3C-SiC [F-43m]
functional: MACE-MPA-0 (machine-learned potential)
shear modulus (Hill average): 159.0 GPa
Young's modulus (Hill average): 383.5 GPa
elastic constant C11: 341.4 GPa
elastic constant C12: 155.3 GPa
elastic constant C44: 227.6 GPa
Poisson's ratio (Hill average): 0.206
experiment: shear modulus 168.3 GPa (β, cubic), Young's modulus 410 GPa (beta, ceramic, sintered), C11 395 GPa, C12 142 GPa (zinc blende (3C, beta), quoted earlier experiment), C44 256 GPa (β, single crystal, 298 K), Poisson's ratio 0.17 (3C, 298 K, isotropic aggregate average from single-crystal elastic constants)

wurtzite CdTe [P63mc]
functional: PBE
shear modulus (Hill average): 12.82 GPa
Young's modulus (Hill average): 34.33 GPa
elastic constant C11: 53.57 GPa
elastic constant C12: 28.93 GPa
elastic constant C13: 22.99 GPa
experiment: CdTe (F-43m): shear modulus 14.2 GPa, Young's modulus 38.4 GPa

FeSi-type ruthenium monosilicide
functional: PBE
shear modulus (Hill average): 100.6 GPa
Young's modulus (Hill average): 259.9 GPa
elastic constant C11: 294.2 GPa
elastic constant C12: 164.9 GPa
elastic constant C44: 135.4 GPa

alpha-tin
functional: PBE
shear modulus (Hill average): 20.50 GPa
Young's modulus (Hill average): 51.64 GPa
elastic constant C11: 55.04 GPa
elastic constant C12: 26.17 GPa
elastic constant C44: 25.93 GPa
Poisson's ratio (Hill average): 0.260
experiment: C11 69 GPa (inelastic neutron scattering), C12 29 GPa (diamond), C44 32 GPa (inelastic neutron scattering data); Sn (I41/amd): shear modulus 20.8 GPa, Poisson's ratio 0.33 (293 K, annealed); Sn (tetragonal, I41/amd): Young's modulus 49.9 GPa